MoPt2-type VPt2 (Immm) by RPA@PBEsol (remark: doubtful: it includes the strain energy of another functional's geometry) => formation energy -0.61 eV/atom [observed: formation enthalpy -111.6 kJ/mol (direct synthesis calorimetry at 1473 K)]
tetragonal Pb2CdSnTe4 (P4mm), -0.8% biaxial strain in the (110) plane by r2SCAN => strain normal to the (110) plane 0.165 %
trigonal BaMg2AsBi (P3m1) by GLLB-SC => calculated band gap 1.50 eV
rhombohedral AgGaSe2 (AGSe) (R-3m) by rMS-RPBEl => formation energy -0.18 eV/atom [observed: AgGaSe2 (I-42d): formation enthalpy -239.4 kJ/mol (298 K, EMF)]
trigonal Ba2NiPt2 (P-3m1) by rMS-RPBEl => volume 32.6 Å³/atom
cubic TiPdCoGa (F-43m) by PBEsol => formation energy -0.54 eV/atom
orthorhombic ZrTi5Ga2N2 (Amm2) by HSE06 => calculated band gap 0.00 eV
monoclinic CaMgSi2Ge (Pm) by r2SCAN+D3(BJ) => formation energy -0.15 eV/atom
monoclinic PbB2SeS3 (C2) by r2SCAN => hole mass (harmonic mean over directions) 0.507 m_e, highest zone-centre vibration of the computed cell 764.8 cm⁻¹, energy of mixing from PbB2Se4 and PbB2S4 in the I422 structure 3.730 meV/atom
orthorhombic AgSbSe (Pnma) by HSE06 => electron effective mass 0.07 m_e
tetragonal BaSr2SnO (P4/mmm) by LDA => formation energy -1.64 eV/atom
tetragonal MgCdPb2P4 (I-4) by r2SCAN => electron effective mass 0.04 m_e